Simulation summary

When Th5Ge3 [#193] is calculated with r2SCAN, the volume is 27.8 Å³ per atom. When the (100) surface of ZrTaIr2SnSb [P-4m2] is calculated with PBEsol (remark: may be polar), the surface energy is 2.10 J/m². When omeiite (OsAs2) is calculated with r2SCAN, the volume is 17.1 Å³ per atom. In experiments on OsAs2 (Pnnm), the volume is 16.66 Å³/atom (298 K, diffraction). We ran r2SCAN on KBa2Y(CN2)4 [#89] and found that its density is 4.01 g/cm³, its energy above competing phases is 78 meV/atom and its cohesive energy is 5.70 eV/atom. We ran r2SCAN on the (101) surface of YGeO [#129] (remark: on (101), N next to Y, H to O) and found that its barrier to splitting gaseous NH3 in r2SCAN is 0.37 eV, its barrier to splitting adsorbed NH3 in r2SCAN is 1.24 eV and its transition-state energy for splitting NH3 in r2SCAN is 0.37 eV. When orthorhombic CoSe2 is calculated with r2SCAN, the largest atomic moment is 1.12 μB, the magnetisation is 0.22 T, the size of the spin polarisation at Fermi level is 100 % and the lead of parallel spins over the best other order is 68 meV per magnetic atom. When P_S in LiAgSiS3 [#20] is calculated with r2SCAN+rVV10, the room-temperature width of the acceptor's emission band is 0.40 eV. We ran a hydrogen-like model (on r2SCAN's band mass) on La_Ca in orthorhombic inverse perovskite Ca3SiO [#62] (remark: a hydrogen-like estimate) and found that its defect's deepest level by HSE06, from the nearer band edge is 0.00 eV and its La's donor level below the conduction-band bottom, by HSE06 is 0.00 eV. We ran r2SCAN on Ni2Pt [#141] and found that its volume is 12.3 Å³ per atom. We ran LDA on CaHfO3 [#148] and found that its computed least direct gap is 5.11 eV. When Ni2SiP [#61] is calculated with r2SCAN, the net moment is 0.00 μB per atom. We ran r2SCAN+U on Rb2TiCl4 [#15] and found that its energy of formation is -2.10 eV per atom. Measurements on Rb2TiCl4 (phase not stated) find a formation enthalpy of -353.5 kcal/mol, or -2.19 eV/atom.